Computed values

| crystal | symmetry | system | method | remark | result | lab value |
|---|---|---|---|---|---|---|
| Ni_2/Gr | - | unreacted with the surface | r²SCAN+rVV10 | this method missed its lab check | energy of the heaped or upright form less the flat-lying form -0.31 eV | - |
| amorphous InGaZnO4 of low density (5.24 g/cm³) | - | Zn atom (bonded to 5 O; to 4 O without the defect; 2.65 Å from the defect) at interstitial H (charge -1; as a hydroxyl; nearest metals Zn at 2.7 Å, In at 2.7 Å, Ga at 3.0 Å, Ga at 3.1 Å and In at 3.2 Å) | HSE06 on r²SCAN geometries | such values missed their lab check; a learned potential made the glass; metals trap two of the electrons, and in HSE06 such forms are almost never as stable as charge +1; includes a lasting rearrangement of the glass | ⁶⁷Zn quadrupole coupling constant (C_Q) 26.6 MHz | - |
| Si0.5Ge0.5(100), with OH on each dimer's Si and H on its Ge, on alternate sides of the row | - | etch step (*Ge)(*GeH)(*Si)Si(OH) + H2O(g) → (*Ge)(*GeH)Si(OH)2 + *SiH (H2O breaking the Si-Si back bond), at the Si that starts bonded to O at 1.66, Si at 2.36, Ge at 2.40 and Ge at 2.47 Å, whose 2.36 Å bond breaks, 1.22 nm² cell | r²SCAN+rVV10 | not checked against measurements; one random arrangement of the alloy | pre-reaction adsorption energy (negative = favorable) -0.69 eV; reaction energy from separated reactants to product -0.65 eV | - |
| InSb | - | As-on-In substitution (As_In) | HSE06 hybrid DFT | this method missed its lab check | lower end of the stable charge-state range 0.00 e | - |
| hydroxylated (1̄11)-oriented monoclinic HfO₂ surface with 2.3 × 10¹⁴ terminal and 2.3 × 10¹⁴ bridging OH per cm² | - | band of the O-H stretch of OH bonded to Hf (one mode per cell) at the reacting site before the step O-H* + SiMe2(NMe2)2 → O-SiMe2(NMe2)* + HNMe2, 1.3 nm² cell | r²SCAN+rVV10 | not checked against measurements | IR intensity per cell with the field normal to the surface 13 km/mol | - |
| wurtzite AlN (101̄0) slab model (space group P63mc, 6 cation layers, no substrate) | - | 2×1 cell, with 1 H2O taken up on each face per 31 Å² cell | r²SCAN+rVV10 | not checked against measurements; sensitive to the arrangement of H; the k-mesh can miss a band edge | ionization energy averaged over both surfaces 4.41 eV; electron affinity averaged over both surfaces 1.19 eV; theoretical electronic band gap (counting any surface states) 3.23 eV | - |
| amorphous SiO₂ with 4.1 OH per 100 Å² of surface | - | reaction O-[C8H11O2Si]* + HfCl4 → O-HfCl3* + [C8H11O2Si]Cl at a full inhibitor layer of trimethoxy(phenyl)silane (bound by SiPh(OMe)3 + H* → SiC8H11O2* + CH4O; 2.1 per nm²), 1.45 nm² cell | ωB97M-V//r²SCAN+rVV10 | not checked against measurements; one patch of a glass that a learned potential made; the slab has a lower form | transition-state energy relative to the separated reactants 0.89 eV; Ea from the adsorbed state 2.54 eV; reaction energy to the adsorbed products, relative to the separated reactants 0.07 eV; reaction energy to the fully separated products, referenced to the separated reactants 0.83 eV | - |
| Si–O bond cleavage in Si(OSiH₃)₃-OH (a cluster model of SiO₂) by HCl in aqueous solution | - | 3 further explicit waters, etchant at 1 mol/L, its parts already together, an alternative to the lowest path found, associative path | r²SCAN-D4/SMD//B3LYP-D4 | this method missed its lab check | Gibbs energy of activation at 25 °C taken as the largest increase from the reactants or any preceding minimum 89.8 kJ/mol | - |
| the aqueous cleavage of the Si-O bond of Si(CH3)2(OH)-OSiH3 (a cluster model of a low-k organosilicate) by acid hydrolysis with H3O⁺ | - | 3 further explicit waters, etchant at 1 mol/L, associative path | LC-ωPBE-D3(BJ)/SMD//B3LYP-D4 | this method missed its lab check; the change with temperature is unreliable; probably too high, as the hydronium must stay beside the bond | log₁₀(k_TST/s⁻¹) per bond (80 °C, [etchant] = 1 M) -4.4; log₁₀(k_TST/s⁻¹) per bond (160 °C, [etchant] = 1 M) -3.0 | - |
| Hf₀.₂₅Zr₀.₇₅O₂ (T phase, P42/nmc symmetry) | - | stress-free, one quasi-random Zr24Hf8O64 cell | r²SCAN+rVV10 | - | V per cation 33.42 Å^3 | - |
| B₂V₃ | P4/mbm | - | rev-vdW-DF2 | - | average volume per atom 9.8 Å³ per atom | volume 10.02 Å³/atom (diffraction) |
| EtI adsorbed on 4H-SiC(0001), with one OH on each top Si atom | - | coverage 1.02 per nm², intact | r²SCAN+rVV10 | an idealized termination | surface deformation energy 0.02 eV; adsorbate strain energy (distortion/interaction analysis) 0.00 eV; interaction energy of the deformed adsorbate and surface -0.39 eV; nonlocal dispersion contribution to the adsorption energy -0.25 eV | - |
| In-doped 3C-SiC (F-43m, 4.5×10²⁰ cm⁻³, 0.926% of C sites substituted) | - | periodic array of neutral dopants, at the undoped r2SCAN lattice, no spin-orbit coupling | TASK on r²SCAN geometries | not checked against measurements | theoretical bandgap shift upon doping, measured between the host-like band edges 0.071 eV | - |
| surface-bound PH₂ on aluminum-terminated θ-CuAl₂(001) | - | - | r²SCAN+rVV10//rev-vdW-DF2 | the same calculation in rev-vdW-DF2 missed its lab check | energy of formation from PH₃(g) and H₂(g) -0.94 eV | - |
| Nb | Im3̄m | vacancy-trapped nitrogen, N next to 6 Nb, including the vacancy's formation, N taken from NH3 with release of H2 | RPBE on rescaled r²SCAN geometries | not checked against measurements | solution energy without ZPE correction 1.12 eV; solution energy E_sol with r²SCAN ZPE 0.71 eV | - |
| MoSi₂ | I4/mmm | C11b structure, under a constant hydrostatic pressure of 4 GPa, in tension along [001], other stresses relaxed, stress and strain counted from the hydrostatic state | r2SCAN meta-GGA | past the first instability in r2SCAN | strain perpendicular to both the pulling direction and [100] at 12.5% axial extension -2.1 %; strain perpendicular to both the pulling direction and [100] at 15% axial extension -2.5 %; strain perpendicular to both the pulling direction and [100] at 17.5% axial extension -2.8 %; strain perpendicular to both the pulling direction and [100] at 20% axial extension -3.1 %; strain perpendicular to both the pulling direction and [100] at 22.5% axial extension -3.4 % | - |
| gas-phase dissociative ionization e⁻ + BEt → B⁺ + C2H5 + 2 e⁻ | - | - | PBE0-D3(BJ)//ωB97X-D3(BJ) | not checked against measurements | thermodynamic threshold energy at 0 K 12.33 eV | - |
| bare (110) face of molybdenum | - | (diisopropylamino)silane adsorbed on a full inhibitor layer of aniline (bound by aniline → C6H6N* + ½ H2; 2.6 per nm²), 1.54 nm² cell | r²SCAN+rVV10 | - | shortest distance from the molecule's Si to an inhibitor's H 2.96 Å; h(Si) of the precursor above the uppermost heavy atom of the unperturbed layer 3.2 Å; net Bader charge on the adsorbed molecule 0.00 e | - |
| Sb⁻ production from gas-phase SbS by electron attachment with S atom loss | - | - | ωB97M-V//ωB97X-D3(BJ) | not checked against measurements | thermodynamic threshold energy at 0 K 2.54 eV | - |
| atomic H adsorbed on GaN(0001), with three F for every four top Ga atoms | - | coverage 0.95 per nm² | rev-vdW-DF2//r²SCAN+rVV10 | not checked against measurements; distant slab atoms move, so it may depend on the cell's size; the slab has an unscreened polarization field; a bond of the surface opens | E_ads (negative for stable adsorption) -1.89 eV; E_ads (vs. ½ H₂) 0.54 eV | - |
| Al–O scission reaction between H₃PO₄ and a water-solvated aluminum silicate cluster (Al(OH)₂(H₂O)-OSi(OH)₃) | - | 3 further explicit waters, etchant at 1 mol/L, a path on which the metal first binds the new group | ωB97M-V/C-PCM//B3LYP-D4 | this method missed its lab check; the metal has fewer neighbors than in many solids, so may react far more easily than its film; the metal may hold too few waters; ωB97M-V's barriers on metals are below measured ones; forms with a further bridge, which can be much lower, were left out | Gibbs energy of activation at 25 °C taken as the largest increase from the reactants or any preceding minimum 49.1 kJ/mol; log₁₀(k_TST/s⁻¹) per bond (25 °C, [etchant] = 1 M) 4.2 | - |
| gaseous WOCl3(C2H4) | - | name: trichloro(ethylene)oxotungsten | ωB97M-V//ωB97X-D3(BJ) | not checked against measurements | EA_adiab 3.28 eV | - |
| aqueous conversion of [Cu(H2P2O7)(H2O)5] (octahedral, doublet, ligand bound by 1 phosphoryl O, protonated at phosphoryl O ×2) to [Cu(H2P2O7)(H2O)4] (square pyramidal, doublet, ligand bound by 1 phosphoryl O, protonated at phosphoryl O ×2) | - | balanced by liquid water; ligand, in any protonation state: pyrophosphate | ωB97M-V/SMD//B3LYP-D4 with no outer waters | not checked against measurements | standard Gibbs energy change (ΔG°, 25 °C) 1.8 kJ/mol | - |
| the gas-phase reaction SbH2(OH) → SbH2 + OH | - | - | a collision-limit estimate on CCSD(T)//PBE0-D3(BJ) | not checked against measurements | log10 of the upper-bound first-order rate constant (s⁻¹) in the high-pressure limit at 200 °C -17.3; log10 of the upper-bound first-order rate constant (s⁻¹) in the high-pressure limit at 300 °C -11.3; log10 of the upper-bound first-order rate constant (s⁻¹) in the high-pressure limit at 400 °C -7.0 | - |
| Au | Fm3̄m | isolated [110] nanowire with a diameter of 1.52 nm, made, 30 atoms per repeat | RPBE on rescaled r²SCAN geometries | - | electronic density of states at the Fermi energy, N(EF) 0.329 states/(eV atom) | - |
| gas-phase reaction Ti(C5Me5)Br3 → Ti(C5Me5)Br2 + Br | - | - | ωB97M-V//PBE0-D3(BJ) | the functionals disagree widely | bond dissociation energy at 298 K (as an enthalpy) 272.5 kJ/mol; ΔrG (298 K, 1 bar) 229 kJ/mol; ΔrG (500 K, 1 bar) 200 kJ/mol; ΔrG (700 K, 1 bar) 171 kJ/mol | - |
| AlAs | F4̄3m | in tension along [110], other stresses relaxed | HSE06 on r²SCAN geometries | the same calculation in r2SCAN missed its lab check | ideal tensile strength estimated at the r2SCAN peak strain 16.2 GPa | - |
| GaN, layered hexagonal, buckling suppressed by constraint, cation-site dopants Mg (25%) and Si (25%) | - | stress-free, one quasi-random Ga24Mg12Si12N48 cell | DFT-LDA | not checked against measurements | relative energy with respect to the wurtzite phase 377.6 meV per formula unit | - |
| Cl-atom loss on electron ionization of gaseous PH₂Cl (products: PH₂⁺ + Cl + 2 e⁻) | - | - | r²SCAN-D4//ωB97X-D3(BJ) | not checked against measurements | thermodynamic threshold energy at 0 K 13.41 eV | - |
| diamond cubic Si | Fd-3m | Te on Si's site next to interstitial O, charge +2, C1 but nearly Cs symmetry, local vibrational mode: the 2nd highest of 2, mostly of atoms other than the defect's O | r2SCAN meta-GGA | - | fraction of the mode's kinetic energy on a Si atom 1.63 Å from the defect's O atom 0.48; fraction of the mode's kinetic energy on a Si atom 1.59 Å from the defect's O atom 0.45; fraction of the mode's kinetic energy localized on the defect's O atom 0.04 | - |
| amorphous gallium-zinc oxide (1:2 Ga:Zn) | - | O atom (neighbours Zn at 1.95 Å (which has 3 O), Zn at 1.97 Å (4 O), Zn at 2.07 Å (4 O), Zn at 2.09 Å (4 O); 2.71 Å from the defect) at interstitial H (charge 0; as H on metal; nearest metals Zn at 1.7 Å, Zn at 1.9 Å, Ga at 2.9 Å, Zn at 3.6 Å and Ga at 3.7 Å) | r2SCAN meta-GGA | a learned potential made the glass; the structure isn't a minimum in HSE06; this form is never the stable one in HSE06 | integrated s spin density within the atom's PAW sphere 0.004 electrons; atomic p spin population (PAW sphere) 0.107 electrons | - |
| amorphous SiO₂ capped with amorphous HfO₂ | - | Hf atom (bonded to 6 O at 1.95 to 2.36 Å and 1 F at 2.09 Å; bonded to the added F; 1.4 Å into the amorphous HfO2 from the interface) at an O vacancy with added F (charge -1; 1.6 Å into the amorphous HfO2 from the interface) in a stack | HSE06 ΔSCF | atoms' shifts narrowly missed their lab check; one small model of the interface; includes a wider rearrangement of the stack; atoms move off their sites; the frozen core made Hf's shifts 21% too large in test molecules | Hf 4f binding energy shift relative to the average inside the defect-free amorphous HfO₂ -0.18 eV | - |